DFT results

boron subarsenide (B₆As)
functional: r²SCAN
volume per atom: 9.2 Å3/atom

La3HfSb5 (P63/mcm)
functional: r2SCAN+rVV10
volume per atom: 28.3 Å3/atom

TiZrC (Imma)
functional: r²SCAN
volume per atom: 15.4 Å3/atom

tetragonal LaOCl
functional: HSE06
volume per atom: 19.6 Å3/atom
expt.: volume 19.47 Å³/atom (293 K, diffraction)

ZrMg₂N₂ (P-3m1)
functional: r2SCAN+rVV10
volume per atom: 13.6 Å3/atom

Cr₂SiO₄ (Fddd)
functional: r²SCAN
volume per atom: 10.9 Å3/atom
expt.: volume 10.89 Å³/atom (diffraction)

chalcopyrite CdSiAs2 (I-42d)
functional: HSE06
volume per atom: 24.0 Å3/atom

Mn₄BiCa₃O₁₂ (Pm)
functional: r²SCAN
volume per atom: 10.7 Å3/atom

Pt₂AgSe₄ (P2/m)
functional: r2SCAN+rVV10
volume per atom: 22.0 Å3/atom

Sr₂₄Nb₁₅O₆₄Se (R3m)
functional: r²SCAN
volume per atom: 15.6 Å3/atom

HfAg₂Se₂S (Cmc2₁)
functional: r2SCAN+rVV10
volume per atom: 24.7 Å3/atom

Y3Mo(PO4)4 (P1)
functional: r²SCAN
volume per atom: 11.4 Å3/atom